Simulation summary

Q: What does PET-OMAD-S (machine-learned potential) give for Cd1 Mg5 (space group C2/m)?
A: The volume is 22 Å³/atom.

Q: What does PBE+D3(BJ) give for Mo1 Se1 Te1 (space group Pm)?
A: The volume is 22 Å³/atom.

Q: What does PET-MAD-S 1.6 (machine-learned potential) give for sodium hexafluoroarsenate(V) (space group Fm-3m)?
A: The volume is 16 Å³/atom.

Q: What does DFT-LDA give for ordered W0.2Mo0.8 (space group Fmmm)?
A: The volume is 15 Å³/atom.

Task: estimate the PET-OMAD-S (machine-learned potential) result for ordered Sc0.6Al0.4N (space group I4/mmm).
Answer: volume 10 Å³/atom

Task: estimate the EAM (force field) result for Ag1 Ti2 (space group I4/mmm).
Answer: volume 18 Å³/atom

Q: What does SevenNet-0 (machine-learned potential) give for C1 Hf1 N1 Zr1 (space group P4/mmm)?
A: The volume is 12 Å³/atom.

Task: estimate the DFT (PBE) result for ordered Be5Hf0.5Zr0.5 (space group P6/mmm).
Answer: volume 10 Å³/atom

Task: estimate the PET-MAD-S 1.6 (machine-learned potential) result for Mo1 Nb2 W2 (space group C2/m).
Answer: volume 17 Å³/atom

Q: What does GFN1-xTB (tight binding) give for SnSiGe2 (space group I212121)?
A: The volume is 25 Å³/atom.

Task: estimate the PET-OMat-S (machine-learned potential) result for Au1 Co1 Fe2 (space group Pmmm).
Answer: volume 13 Å³/atom

Task: estimate the DFT (PBEsol) result for 3C-SiC (space group F-43m).
Answer: volume 10 Å³/atom
In the lab, it shows a volume of 10.35 Å³/atom (diffraction).

Task: estimate the MACE-MPA-0 (machine-learned potential) result for CuPt-ordered In0.5Ga0.5As (space group R3m).
Answer: volume 27 Å³/atom

Q: What does PET-OMAD-S (machine-learned potential) give for NiAs-type PtSb (space group P63/mmc)?
A: The volume is 21 Å³/atom.
In the lab, it shows a volume of 20.10 Å³/atom (diffraction).

Task: estimate the SevenNet-0 (machine-learned potential) result for NaCl-type sodium iodide.
Answer: volume 35 Å³/atom
In experiments on NaI (Fm-3m), the volume is 33.90 Å³/atom (diffraction).

Q: What does DFT (PBEsol) give for indium metal (space group I4/mmm)?
A: The volume is 26 Å³/atom.
As measured, it has a volume of 26.02 Å³/atom (diffraction).